Calculated properties

Compound & Symmetry & Case & Theory & Remark & Highest phonon wavenumber at q = 0 (without LO–TO splitting) [1/cm] & measured \\
\hline
SrCaTa2O6 & Amm2 & - & SevenNet-0 (machine-learned potential) & without LO-TO splitting & 448 & - \\
SiGe & P-6m2 & +2% uniaxial deformation along [11-20], cell otherwise fixed & Tersoff (force field) & without LO-TO splitting & 494 & Si0.5Ge0.5 (diamond-type random alloy, Fd-3m): highest zone-centre phonon = 490 cm⁻¹ (film, 300 K, Raman scattering) \\